According to DFT-r2SCAN, cadmium aluminum sulfide (CdAl2S4) in C2 has an atomic volume of 22.7 A^3/atom. In the lab, CdAl2S4 (I-4) shows a volume of 22.82 Å³/atom (diffraction).
According to DFT-PBE, D019 Rh3Mo has an atomic volume of 14.3 A^3/atom. Experimentally, Rh3Mo (P63/mmc) has a volume of 14.02 Å³/atom (diffraction).
According to SevenNet-l3i5 (machine-learned potential), alpha-quartz SiO2 in P3121 has an atomic volume of 13.4 A^3/atom. Measurements on it find a volume of 12.56 Å³/atom (diffraction).
At the DFT-PBE level, C54 titanium digermanide in Fddd shows an atomic volume of 16.3 A^3/atom. Experimentally, TiGe2 (Fddd) has a volume of 15.97 Å³/atom (diffraction).
According to MACE-MPA-0 (machine-learned potential), hafnium zirconate (HfZrO4) in Pc has an atomic volume of 11.5 A^3/atom.
According to DFT-PBEsol, AlGaO3 in R32 has an atomic volume of 9.1 A^3/atom.
At the DFT-r2SCAN level, InAl3P2As2 in P1 shows an atomic volume of 22.8 A^3/atom.
At the DFT (LDA) level, InYGe2O7 in C2 shows an atomic volume of 13.1 A^3/atom.
At the r2SCAN+D3(BJ) level, Ti3ZrHf4S16 in P-3m1 shows an atomic volume of 21.2 A^3/atom.
According to SevenNet-0 (machine-learned potential), Sn3Ni3Zr2Hf in Imm2 has an atomic volume of 19.3 A^3/atom.
According to DFT-PBEsol, CaF2-type nickel disilicide has an atomic volume of 13.1 A^3/atom. As measured, it has a volume of 13.17 Å³/atom (diffraction).
At the GFN1-xTB (tight binding) level, Cu4ICl3 in P-43m shows an atomic volume of 22.9 A^3/atom.
At the DFT-r2SCAN level, aluminium antimonide (AlSb) shows an atomic volume of 29.6 A^3/atom. Experimentally, it has a volume of 28.86 Å³/atom (diffraction).
At the DFT-PBE level, HfZr2TiO8 in I-4 shows an atomic volume of 11.2 A^3/atom.
According to DFT-PBE, RuTaN in P4/nmm has an atomic volume of 12.2 A^3/atom.
At the PBE+D3(BJ) level, indium(III) antimonide (InSb) shows an atomic volume of 35.4 A^3/atom. When it is measured, the volume is 33.85 Å³/atom (diffraction).